With MS2, we obtain for an ultrathin sheet of NbMoTe₄ a theoretical band gap of 0.0 eV.
Calculations on L10 CoPt with vdW-DF-C09 yield a volume of 13 Å³ per atom. In experiments on it, the volume is 13.34 Å³/atom (diffraction).
Calculations on tetragonal MoRh [P4/mmm] with MACE-MPA-0 (machine-learned potential) yield a bulk modulus of 290 GPa.
Calculations on orthorhombic Mg₃Mn₄O₇ [Immm] (ε_biax = -1.2% in the (100) plane) with PBEsol yield a lattice constant a of 3.076 Å, a lattice constant b of 4.209 Å, a lattice constant c of 21.23 Å, a density of 4.889 g/cm³, a mean distance to the nearest neighbour of 2.100 Å and a shortest distance from Mg to its first shell of neighbours of 2.087 Å.
With PBE0@PBE, we obtain for monoclinic SnWO₅ [Pm] (ε_biax = -1% in the (001) plane) a theoretical band gap of 2.9 eV.
With PBE+D3, we obtain for tellurium-I (remark: without LO-TO splitting) a highest zone-center phonon frequency of 127 cm⁻¹. As measured, it has a highest zone-centre phonon of 142 cm⁻¹ (crystalline tellurium, Raman scattering).
With PBE, we obtain for half-Heusler LiMgP [F-43m] a theoretical band gap of 1.5 eV. When LiMgP (F-43m) is measured, the band gap is 2.3 eV (cubic MgAgAs type (C1b, half-Heusler), powder, 300 K, UV-Vis diffuse reflectance).
Calculations on orthorhombic Sr₂PdO₃ [Immm] (+2% strain along the [001] axis, no transverse cell relaxation) with PBEsol yield an energy relative to the unstrained cell of 4.261 meV/atom and a uniaxial stress, positive in tension of 4.691 GPa.
Calculations on Y6ScInN8 [P2/m] with WC yield a hole mass (harmonic mean over directions) of 0.430 m_e.
With PBE, we obtain for monoclinic SnGe₃Si₂N₈ [Pm] (uniaxial strain ε = +1.5% along [100]) a mean electron effective mass of 0.29 electron masses.
With PBEsol, we obtain for orthorhombic iron monoantimonide [Cmcm] (ε_biax = -0.5% in the (001) plane) a volume of 17 Å³ per atom.
With PBE, we obtain for trigonal InScN₂ [P3m1] a volume of 15 Å³ per atom.
Calculations on orthorhombic In₆SbBi₅ [Pmm2] ((001) biaxial strain, ε∥ = +2%, ε⊥ = 0) with WC (remark: doubtful) yield a density of states within about 0.4 eV of the Fermi level of 0.336 states/eV per atom.
Calculations on cubic zirconium(III) nitride with PBE yield a density of states within about 0.2 eV of the Fermi level of 0.331 states/eV per atom and a mean Fermi velocity of 10.23 10⁵ m/s.
Calculations on trigonal Sc₂Ge₂Se₂S₃ [P3m1] (ε_biax = +1% in the (0001) plane) with rVV10 yield an energy relative to the unstrained cell of 1.556 meV/atom and a mean in-plane stress, positive in tension of 1.148 GPa.
Calculations on monoclinic V₄S₃Se₃Te₂ [Pm] with PBE+D3(BJ) yield a density of states within about 0.4 eV of the Fermi level of 0.588 states/eV per atom, a spin polarisation near the Fermi level of -25.08 % and a largest spin moment on one atom of 0.769 μB.
With GW (G₀W₀@LDA), we obtain for alpha-MgH2 [P42/mnm] a theoretical smallest direct gap of 6.466 eV.
Calculations on rhombohedral K₄AsF [R3̄m] with PET-MAD-S 1.6 (machine-learned potential) yield a volume of 30 Å³ per atom.
With PBE+D3(BJ), we obtain for tetragonal MgGeO₂ [P4mm] a density of 3.624 g/cm³, a mean distance to the nearest neighbour of 2.002 Å, a lattice constant a of 3.774 Å, a lattice constant c of 4.149 Å and a mean distance from the Ge site to its 4 nearest neighbours of 2.095 Å.
With r²SCAN, we obtain for monoclinic Ge₃Si₅ [Cm] (ε_biax = +1.5% in the (100) plane) a lattice constant a of 14.06 Å, a lattice constant b of 3.962 Å, a lattice constant c of 6.486 Å, a density of 3.319 g/cm³, a mean distance to the nearest neighbour of 2.378 Å and a shortest distance from Si to its first shell of neighbours of 2.347 Å.
With GFN1-xTB (tight binding), we obtain for monoclinic PbSi₃C₂Ge₂ [Cm] a density of states within about 0.2 eV of the Fermi level of 0.164 states/eV per atom.
Calculations on tetragonal Sr₂ZrRuO₆ [I4/m] with MACE-MPA-0 (machine-learned potential) yield a lowest optical phonon at the zone centre (negative if imaginary) of -44.51 cm⁻¹.
Calculations on monoclinic RbKLu₂S₄ [C2/m] with r²SCAN (remark: doubtful: it includes the strain energy of another functional's geometry) yield a formation energy of -2.1 eV per atom.
With PBEsol, we obtain for trigonal Al₂PSb [P3m1] (under 3 GPa pressure) a volume of 24 Å³ per atom.